First-principles data

tetragonal RbNaCdS2 (space group I-4m2, tetragonal) was studied in PET-OMat-S (machine-learned potential), where its cell volume per atom equals 27.7 Å³ per atom.
CdSiS3 (space group R-3) was studied in vdW-DF-C09, where its bulk modulus B equals 85 GPa.
tetragonal CaZnGeH (space group P4/nmm, tetragonal) was studied in DFT-PBEsol, where its bulk resistivity at room temperature equals 17.9 μΩ·cm.
Within DFT (LDA), AuCu3-type YTl3 is found to have a cell volume per atom of 24.6 Å³ per atom. Measurements on it find a volume of 25.63 Å³/atom (diffraction).
RbAlF4 (space group P4/mmm) was studied in PET-MAD-S 1.6 (machine-learned potential), where its formation energy equals -3.67 eV/atom.
cubic Sr2ScAuO6 (space group Fm-3m, cubic) (constrained to the Ba2ScAuO6 lattice) was studied in DFT (LDA), where its one-third of the trace of the high-frequency dielectric tensor equals 6.233, its directionally averaged long-wavelength refractive index equals 2.497 and its ne − no equals 0.000.
Within DFT-r2SCAN, trigonal Cu3Rh2Pt (space group P3m1, trigonal) is found to have a cell volume per atom of 13.1 Å³ per atom.
Within DFT (LDA), tetragonal Cu2AlBSe4 (space group I-4, tetragonal) is found to have a hole eff. mass (directional harmonic avg.) of 0.388 m_e.
tetragonal HfTaCd (space group P4/nmm, tetragonal) was studied in LDA (VWN), where its electronic density of states near the Fermi level (within about 0.2 eV) equals 0.710 states/eV per atom.
Within vdW-DF2, orthorhombic ordered Rb0.5Li0.5Br (space group Immm, orthorhombic) is found to have a G_Hill of 6.99 GPa, a VRH-averaged elastic modulus E of 18.45 GPa, a Voigt-Reuss-Hill Poisson ratio ν_VRH of 0.320, a vL (polycrystal) of 2.879 km/s and a polycrystalline transverse sound velocity of 1.481 km/s.
Within DFT-r2SCAN, trigonal Be6TeO5 (space group P31m, trigonal) is found to have a cell volume per atom of 9.1 Å³ per atom.
cubic CsRbTe (space group F-43m, cubic) was studied in RS-DDH, where its theoretical bandgap equals 3.40 eV.
Within DFT-PBEsol, tetragonal cadmium oxide (CdO) (space group I4/m, tetragonal) (ε_[100] = +1.2%, uniaxial) is found to have a strain energy of 0.393 meV/atom and a uniaxial tensile stress (negative in compression) of 0.572 GPa.
hexagonal tungsten carbide (ε_[0001] = +0.8%, uniaxial) was studied in DFT-PBEsol (remark: without LO-TO splitting), where its highest-frequency Γ mode without LO–TO splitting equals 614 cm⁻¹.
Within DFT-PBEsol, Ba2CuAu (space group P63/mmc) (-0.75% uniaxial strain along [1-100]) (remark: without LO-TO splitting) is found to have a highest-frequency Γ mode without LO–TO splitting of 151 cm⁻¹.
Within rev-vdW-DF2, monoclinic ordered In0.5Al0.25Ga0.25Sb0.25As0.75 (space group Cm, monoclinic) is found to have a theoretical bandgap of 0.00 eV.